Calculated properties

Calculations on Al2 Ga1 N3 (Immm, #71) (+1.6% uniaxial strain along [100]) with HSE06@PBE yield a calculated energy gap of 3.97 eV. Experimentally, Al2 Ga1 N3 (alloy, P63mc) has a band gap of 4.87 eV (film, optical transmittance and reflectance). Calculations on I1 Mg1 S2 Sc1 (I-4m2, #119) (on the lattice of MgScSe2I) with DFT (PBE) (remark: doubtful; without LO-TO splitting) yield a maximum zone-center phonon frequency (no LO-TO splitting) of 285 cm-1. Calculations on Al1 In5 N6 (R3, #146) (-3.6% biaxial strain in the (0001) plane) with DFT (PBE) yield a cell volume per atom of 14.3 A^3/atom. With WC, we obtain for CuPt-ordered InGaSb2 a cell volume per atom of 32.2 A^3/atom. With vdW-DF2, we obtain for Al1 O3 Sc1 (C2/m, #12) (+0.75% biaxial strain in the (001) plane) a calculated minimum direct band gap of 4.154 eV. With RPBE, we obtain for MgSiO3 (R3c) (-2.4% biaxial strain in the (0001) plane) a harmonic mean of the directional hole effective masses of 1.732 m0. With DFT (r2SCAN), we obtain for O4 Ti1 W1 (Cmmm, #65) (-1% biaxial strain in the (010) plane) a density of states within about 0.2 eV of the Fermi energy of 0.587 states/eV per atom. With EAM (force field), we obtain for Co3 Ni1 (P2/m, #10) a lowest Γ-point phonon frequency excluding acoustic modes (imaginary reported as negative) of 111.0 cm-1. With RPBE, we obtain for N1 Ti1 (Fm-3m, #225) (on the lattice of InN) an elastic constant C44 of 106.2 GPa. Calculations on Se1 Te1 Zr1 (P-6m2, #187) with PBE+D3(BJ) (remark: doubtful) yield a density of states within about 0.2 eV of the Fermi energy of 0.428 states/eV per atom. Calculations on WMo2 (Fmmm) (on the lattice of NbMo2) with DFT (r2SCAN) yield a calculated energy gap of 0.00 eV. Calculations on Br1 Cl3 In4 (P4/mmm, #123) with optB88-vdW (remark: doubtful) yield a harmonic mean of the directional hole effective masses of 0.276 m0. With DFT (PBEsol), we obtain for Ta1 Zn2 (Cmmm, #65) (-0.8% uniaxial strain along [001]) a longest Ta–neighbour distance in the first coordination sphere of 2.824 Å and an average lateral strain of 0.271 %. With SevenNet-0 (machine-learned potential), we obtain for NaLaHfSnO6 (F-43m) an enthalpy of formation of -2.65 eV atom⁻¹. Calculations on H2 Ni2 Th1 (P6/mmm, #191) with DFT (r2SCAN) yield a calculated energy gap of 0.00 eV. Calculations on rock-salt HfC (Fm-3m) with DFT (PBEsol) yield a cell volume per atom of 12.2 A^3/atom. Calculations on Ga1 In1 N2 (Pmn21, #31) (-1% uniaxial strain along [010]) with GFN1-xTB (tight binding) yield a cell volume per atom of 14.8 A^3/atom. Calculations on InAlPAs (R3m) with DFT (PBEsol) yield a cell volume per atom of 24.1 A^3/atom. Calculations on Ge2 Hf1 O8 Zr1 (P2, #3) (+0.5% biaxial strain in the (100) plane) with DFT (PBEsol) yield a calculated energy gap of 3.56 eV. With DFT (PBEsol), we obtain for Ta4Ru2C3N3 (P-62m) (+3% biaxial strain in the (10-10) plane, other dimensions held) a mean nearest-neighbor separation of 2.208 Å, a min. N–1NN distance of 2.189 Å and a longest N–neighbour distance in the first coordination sphere of 2.452 Å. With DFT (PBE), we obtain for Al1 Mn2 O4 (Imma, #74) a lowest Γ-point phonon frequency excluding acoustic modes (imaginary reported as negative) of 97.47 cm-1. With DFT (PBE), we obtain for Mo1 N2 Ru1 (C2/c, #15) (remark: doubtful: the cells may differ in a second way, such as a distortion that only some of them made, so their differences needn't come from the stated change) a cell volume per atom of 9.9 A^3/atom. Calculations on O2 Si1 (Pna21, #33) with DFT (PBEsol) yield a unit cell dimension a of 5.092 Å, a length of lattice vector b of 7.042 Å, a c lattice constant of 5.039 Å, a crystal density of 2.208 g/cc, a mean nearest-neighbor separation of 1.619 Å and a min. O–1NN distance of 1.618 Å. In the lab, O2 Si1 (hexagonal) shows a density of 2650 kg/m³ (298 K). With PBE+D3(BJ), we obtain for Pt1 S2 Se2 Ti1 (P3m1, #156) a cell volume per atom of 20.0 A^3/atom. Calculations on Sn4Ge3C (P-43m) (at 1.5 GPa) with SevenNet-0 (machine-learned potential) yield a cell volume per atom of 25.1 A^3/atom. Calculations on Ga1 N4 Sc2 Y1 (R3m, #160) with PET-MAD-S 1.6 (machine-learned potential) yield a lowest Γ-point phonon frequency excluding acoustic modes (imaginary reported as negative) of 88.59 cm-1. With SCAN, we obtain for cubic SrVO3 (Pm-3m) (no spin) (remark: doubtful: it includes the strain energy of another functional's geometry) an energy difference E − EFM (reference initialized as FM) of 58.90 meV per V atom. Calculations on Cd1 Cl2 (R-3m, #166) (-0.75% biaxial strain in the (0001) plane) with DFT-LDA yield a strain energy of 0.581 meV per atom and a direction-averaged in-plane stress σip (positive for tension) of -0.533 GPa. Calculations on Sn4S5Se3 (Cm) (-1% biaxial strain in the (001) plane) with PET-OMat-S (machine-learned potential) yield a cell volume per atom of 25.2 A^3/atom. Calculations on Ge1 Ni4 Si1 (P-6m2, #187) with PET-OMat-S (machine-learned potential) yield a cell volume per atom of 11.4 A^3/atom. Calculations on Cu1 Fe6 Nb6 Zn16 (Fm-3m, #225) with DFT (PBE) yield a maximum local spin moment of 2.250 μ_B. Calculations on B2 Co1 Fe1 (P21/m, #11) (+4.5% uniaxial strain along [001]) with MACE-MPA-0 (machine-learned potential) yield a strain energy of 10.36 meV per atom and a σ (uniaxial, tension positive) of 9.111 GPa.